formula, space group, system, theory, volume [A^3/atom], measured
O4TiV, I-4m2, initial space group Imm2, DFT-LDA, 10.6, -
Cl2Se3, P2_1/c, uniaxially strained by -2.4% along [100], r²SCAN+D3(BJ), 25.8, -
face-centered cubic Al, -, -, DFT (PBE), 16.5, volume 16.41 Å³/atom (diffraction)
LaLiOS, P4/nmm, -, MACE-MPA-0 (machine-learned potential), 17.6, -
Ta3NbC4, Pm-3m, -, AM05, 10.9, -
Al2GaN4Sc, Cm, -, DFT (PBEsol), 11.7, -
HfO2, P42/nmc, +2.25% biaxial strain in the (001) plane, PET-OMAD-S (machine-learned potential), 11.3, unstrained HfO2 (P21/c): volume 11.53 Å³/atom (diffraction)
CdO3Sn, C2/m, -1.2% equibiaxial strain in (001), DFT (PBEsol), 13.9, -
B2CoFe, Pmn2_1, -, MACE-MPA-0 (machine-learned potential), 7.7, -
OsSe2, Pnnm, -, PET-MAD-S 1.6 (machine-learned potential), 18.6, OsSe2 (Pa-3): volume 17.52 Å³/atom (diffraction)
KBaFe4As4, C2/m, +0.75% biaxial strain in the (100) plane, MACE-MPA-0 (machine-learned potential), 19.6, -
Mg3Cd4HgS8, Pm, -, DFT-LDA, 23.3, -